Calculated properties

Calculations on Rb3LuBr6 (P2_1/c, No. 14) with r2SCAN+rVV10 yield a magnetization M of 0.0 μB/atom. Calculations on hexagonal GdInO3 with r²SCAN yield a V/N of 14 Å3/atom. Experimentally, it has a volume of 14.27 Å³/atom (273 K, diffraction). Calculations on eta-carbide-type Mo3Fe2GeN with DFT-LDA yield a magnetization M of 0.0 μB/atom. With r²SCAN, we obtain for Ta4V2Ni3Si3 (Amm2, No. 38) a mass density of 11.15 g/cm³, a cohesion energy of 6.30 eV/atom and a DOS at E_F of 0.668 per eV per atom. Calculations on CrSi2P2Cl2 (Cm, No. 8) with r²SCAN yield a largest atom-resolved magnetic moment of 3.41 Bohr magnetons, a magnetization of 0.00 T and an energy change from FM to the most stable non-FM ordering of -43.8 meV per magnetic atom. Calculations on ordered K0.25Li0.75UO3 (Im-3, No. 204) with r2SCAN+U yield a modulus of rigidity (G) of 61.8 GPa and a modulus of elasticity of 156 GPa. Calculations on ilmenite-type CdGeO3 with r²SCAN yield a K_0 of 176 GPa. With GGA-PBE, we obtain for wolframite InTaO4 a mass density of 7.98 g/cm³, a formation energy ΔE_cp relative to the most competing phases of -34 meV atom⁻¹ and a cohesion energy of 6.16 eV/atom. With r²SCAN, we obtain for Ba3Tc3As2O12 (P31m, No. 157) a magnetization M of 0.0 μB/atom. With PBE+U linear response, Monte Carlo, we obtain for CsCoO2 (I-42d, No. 122) (transition: Néel) a T_N (linear response) of 735 K. Measurements on CsCoO2 (Cmce) find a Néel temperature of 423.7 K (by muon-spin relaxation). With GGA-PBE, we obtain for Y3TlN (Pm-3m) a magnetization M of 0.0 μB/atom. Calculations on BaMo3Se3 (P63/m) with HSE yield a calculated energy gap of 0.0 eV. Calculations on TaW3O8 (P3m1, No. 156) with r²SCAN yield an E_form of -2.3 eV/atom. Calculations on GaS (C2/m, No. 12) with HSE yield a calculated E_g^dir of 2.78 eV. In experiments on GaS (P63/mmc), the smallest direct gap is 2.92 eV (modulated reflectance at room temperature). Calculations on W2CrB5 (Amm2, No. 38) with r²SCAN yield a magnetization M of 0.2 μB/atom. With HSE, we obtain for NaSnCl3 (R3m, No. 160) a calculated energy gap of 5.0 eV.